In the lab, unstrained LiMnAs (tetragonal, antiferromagnetic, P4/nmm) shows an ordered moment of 3.72 μB (for Mn, 1.6 K, neutron powder diffraction). DFT-PBEsol predicts that tetragonal LiMnAs (P4/nmm) (+1% biaxial strain in (001), no Poisson relaxation) has a largest spin moment on one atom of 3.395 μB, an energy relative to the unstrained cell of 1.031 meV/atom and a mean in-plane stress, positive in tension of 1.210 GPa. When Li7Sn2 (Cmmm) is measured, the volume is 17.84 Å³/atom (diffraction). r2SCAN+rVV10 gives Li7Sn2 (Cmmm) a volume of 17.7 Å³ per atom. MACE-MPA-0 (machine-learned potential) predicts that tetragonal Ti2Sn3O10 (P4_2/mnm) has a shear modulus (Hill average) of 89.00 GPa, a Young's modulus (Hill average) of 228.7 GPa, an energy relative to the Cmm2 order of -2.283 meV/atom, a Poisson's ratio (Hill average) of 0.285, a longitudinal speed of sound in a polycrystal of 7.176 km/s and a transverse speed of sound in a polycrystal of 3.936 km/s. PET-OMat-S (machine-learned potential) predicts that CoCuGeSi (Pmc21) (-2.4% uniaxial strain along [010]) has an energy relative to the unstrained cell of 2.070 meV/atom and a uniaxial stress, positive in tension of -2.022 GPa. DFT (LDA) gives orthorhombic RhCo2Ni (Pmm2) a theoretical band gap of 0.00 eV. DFT-PBE gives orthorhombic VMo2Si6 (Fmmm) a density of 5.659 g/cm³, a mean distance to the nearest neighbour of 2.593 Å, a lattice constant a of 4.528 Å, a lattice constant b of 7.864 Å, a lattice constant c of 13.56 Å and a mean distance from the Mo site to its 10 nearest neighbours of 2.618 Å. DFT-r2SCAN gives trigonal PtNiAl3 (P3m1) (at 4 gigapascals) a lattice constant a of 4.076 Å, a lattice constant c of 5.008 Å, a density of 7.715 g/cm³, a mean distance to the nearest neighbour of 2.449 Å, a shortest distance from Pt to its first shell of neighbours of 2.479 Å and a longest distance from Pt to its first shell of neighbours of 2.820 Å. PET-OMat-S (machine-learned potential) predicts that orthorhombic InAlAsP (Pmm2) has an elastic Debye temperature of 327.2 K. Stillinger-Weber (force field) gives monoclinic Cd3ZnSSe3 (Pm) (+2.4% biaxial strain in (001), no Poisson relaxation) an energy relative to the unstrained cell of 12.56 meV/atom and a mean in-plane stress, positive in tension of 3.159 GPa. rev-vdW-DF2 predicts that monoclinic NbMoTe4 (Cm) has a density of states within about 0.2 eV of the Fermi level of 0.622 states/eV per atom. DFT (LDA) predicts that monoclinic zirconium chloride (P2/c) (under +2.4% shear between [001] and [010]) has a mean electron effective mass of 2.21 electron masses. Experiment gives Mg (P63/mmc) a Poisson's ratio of 0.29 (polycrystal, 295 K). r2SCAN+D3(BJ) predicts that Mg (Im-3m) has a Poisson's ratio (Hill average) of 0.356. DFT-PBE gives orthorhombic ordered Hf0.5Ti0.5Si2 (F222) (at 5 gigapascals) a density of states within about 0.2 eV of the Fermi level of 0.342 states/eV per atom. DFT-PBE gives trigonal ordered Cd0.125Zn0.875S (P3m1) (under +1.8% shear between [0001] and [1-100]) a static dielectric constant of 9.5. SevenNet-0 (machine-learned potential) predicts that rhombohedral ordered MnS0.5Se0.5 (R-3m) (under biaxial strain of +4.5% in the (0001) plane) has a lowest optical phonon at the zone centre (negative if imaginary) of 100.6 cm⁻¹. optB86b-vdW predicts that diamond cubic elemental silicon has an energy relative to the I-43m structure of -118.2 meV/atom.